Within DFT-r2SCAN, CaCu4Tl (F-43m) is found to have an electronic density of states near the Fermi level (within about 0.2 eV) of 0.463 states/eV per atom.
Within PET-MAD-S 1.6 (machine-learned potential), MgSn$_{5}$ (P$\bar{6}$2m, hexagonal) is found to have a cell volume per atom of 26 Å³/atom.
Hf3TiN4 (Pmm2) was studied in r2SCAN+rVV10, where its cell volume per atom equals 11 Å³/atom.
Measurements on Mn4N (Pm-3m) find a saturation moment per atom of 0.228 μB (powder, 77 K, Faraday balance). antiperovskite Mn$_{4}$N was studied in MS-B86bl, where its magnetization M equals 2.7 μB/atom.
Within DFT-HSE06, AgF$_{4}$P (P4/mmm, tetragonal) is found to have a calculated direct gap E$_{g}$,dir of 3.151 eV.
In the lab, FePt (P4/mmm) shows a volume of 13.70 Å³/atom (diffraction). FePt (Amm2, orthorhombic) was studied in MACE-MPA-0 (machine-learned potential), where its cell volume per atom equals 14 Å³/atom.
Within DFT-r2SCAN, W4Cu (I4/m) is found to have a calculated bandgap energy of 0.0 eV.
AgF$_{6}$V (C2/m, monoclinic) (-1% [010] uniaxial strain) was studied in Hartree-Fock, where its calculated bandgap energy equals 10.6 eV.
Within DFT (LDA), Ag3BiSe4 (C2/m) is found to have an E$_{f}$ of -0.1 eV/atom.
Within SevenNet-l3i5 (machine-learned potential), rhombohedral BaBiO3 (R-3) is found to have an E$_{f}$ of -1.8 eV/atom.
Within MACE-MPA-0 (machine-learned potential), CrFe$_{2}$Rh (I4/mmm, tetragonal) is found to have a cell volume per atom of 12 Å³/atom.
Within DFT-r2SCAN, Cu4Sn (I4/m) is found to have an electronic density of states near the Fermi level (within about 0.2 eV) of 0.243 states/eV per atom.
Al$_{3}$MgSr (I$\bar{4}$m2, tetragonal) was studied in DFT-r2SCAN, where its product of resistivity and electron mean free path along the c direction equals 44.58 10⁻¹⁶ Ω m².
As$_{4}$Ca$_{3}$Cd$_{2}$Cu$_{2}$ (P$\bar{3}$m1, trigonal) ((11$\bar{2}$0) in-plane biaxial strain of -1.5%) was studied in DFT-PBEsol, where its frequency of the lowest Γ-point optical mode (negative values denote imaginary frequencies) equals 50.07 1/cm.
TlK4CuO2S (P4/mmm) was studied in GW (G₀W₀@PBEsol), where its calculated bandgap energy equals 2.3 eV.
Within DFT-PBEsol, Cu2ScAlO4 (R-3m) (1 + 1 superlattice) is found to have an E$_{f}$ of -2.2 eV/atom.